Computed values

* rock-salt HfB: DFT-PBE (remark: without LO-TO splitting) top optical phonon 448 cm⁻¹
* h-MgO, (11-20) plane strained biaxially by -0.8%: PET-OMat-S (machine-learned potential) (remark: without LO-TO splitting) top optical phonon 536 cm⁻¹ [measured: unstrained MgO (rocksalt, Fm-3m): highest zone-centre phonon = 396 cm⁻¹ (single crystal, 300 K, infrared spectroscopic ellipsometry)]
* BiSrBaCl (P4/mmm, no. 123): PET-OMat-S (machine-learned potential) (remark: without LO-TO splitting) top optical phonon 114 cm⁻¹
* Al3AsSb2 (P3m1): DFT-r2SCAN (remark: without LO-TO splitting) top optical phonon 361 cm⁻¹
* ZrHfAl4C5 (R3m, no. 160): PET-MAD-S 1.6 (machine-learned potential) (remark: without LO-TO splitting) top optical phonon 844 cm⁻¹
* Ru2PbBaO6 (Imm2, no. 44): MACE-MPA-0 (machine-learned potential) (remark: without LO-TO splitting) top optical phonon 540 cm⁻¹
* GeSc2Te4 (I-4m2, no. 119): MACE-MPA-0 (machine-learned potential) (remark: without LO-TO splitting) top optical phonon 186 cm⁻¹
* NaCl-type VH: DFT-r2SCAN (remark: without LO-TO splitting) top optical phonon 1059 cm⁻¹
* Cd4TeSeS2 (Cm): SevenNet-l3i5 (machine-learned potential) (remark: without LO-TO splitting) top optical phonon 244 cm⁻¹
* GeSi3 (R3m, no. 160), (0001) plane strained biaxially by -1%: Tersoff (force field) (remark: without LO-TO splitting) top optical phonon 530 cm⁻¹ [measured: Si0.75Ge0.25 (diamond-type random alloy, Fd-3m): highest zone-centre phonon = 502 cm⁻¹ (film, 300 K, Raman scattering)]
* AlN, +1.6% strain applied along the [0001] axis: DFT-PBE (remark: without LO-TO splitting) top optical phonon 693 cm⁻¹ [measured: AlN (F-43m): highest zone-centre phonon = 646 cm⁻¹ (film, infrared spectroscopic ellipsometry)]
* rock-salt HfN (Fm-3m): DFT-PBEsol (remark: without LO-TO splitting) top optical phonon 510 cm⁻¹
* W3SeO12 (P4, no. 75): PET-OMat-S (machine-learned potential) (remark: without LO-TO splitting) top optical phonon 1030 cm⁻¹
* Cu3Au-type SnPd3, +1% strain applied along the [111] axis: rev-vdW-DF2 (remark: without LO-TO splitting) top optical phonon 200 cm⁻¹
* Cd2CaS3 (Cmmm, no. 65): PET-MAD-S 1.6 (machine-learned potential) (remark: without LO-TO splitting) top optical phonon 321 cm⁻¹
* AlTi (P-6m2, no. 187): PET-OMat-S (machine-learned potential) (remark: without LO-TO splitting) top optical phonon 351 cm⁻¹